| Crystal | Symmetry | Case | Theory | Remark | Result | experimental value |
|---|---|---|---|---|---|---|
| Sr2FeCoO6 | Fm-3m | - | PBEsol | - | volume 10.8 Å³/atom | - |
| rutile-type SiO2 | - | - | GW (G0W0 from PBE) | - | calculated smallest direct gap 8.168 eV | optical gap = 8.75 eV (single crystal, 290 K, optical absorption threshold) |
| BaSrTi2O6 | Cm, No. 8 | +2% biaxial strain in the (001) plane | rigid-ion Morse (force field) | doubtful; without LO-TO splitting | top optical phonon 703 cm-1 | - |
| WMo3Se2Te6 | P3m1, No. 156 | - | r²SCAN+rVV10 | - | volume 24.3 Å³/atom | - |
| BAlAsSb | Pmm2 | - | r²SCAN+D3(BJ) | doubtful | density of states within about 0.2 eV of the Fermi level 0.038 states/eV per atom | - |
| Sc2In3AlN6 | P2/m, No. 10 | - | SevenNet-l3i5 (machine-learned potential) | without LO-TO splitting | top optical phonon 622 cm-1 | - |
| Ga2NP | Cm, No. 8 | +1.5% uniaxial strain along [001] | PBE+D3(BJ) | - | volume 15.8 Å³/atom | - |
| TmV4GeSi | Pnnm | - | PBE | - | energy of formation -0.28 eV/atom | - |
| SrPbCrNbO6 | F-43m, No. 216 | - | PBE0 | - | net moment 0.30 μB/atom | - |
| BaTiO2S | Pm, No. 6 | -0.8% uniaxial strain along [010] | PBE | - | hole mass (harmonic mean over directions) 0.738 m_e; energy relative to the unstrained cell 0.344 meV/atom; uniaxial stress, positive in tension -0.723 GPa | - |
| rorisite (CaFCl) | P4/nmm, No. 129 | - | HSE06 | - | calculated smallest direct gap 7.262 eV | - |
| TaWCN | P-6, No. 174 | - | PET-OMat-S (machine-learned potential) | - | energy of formation -0.39 eV/atom | - |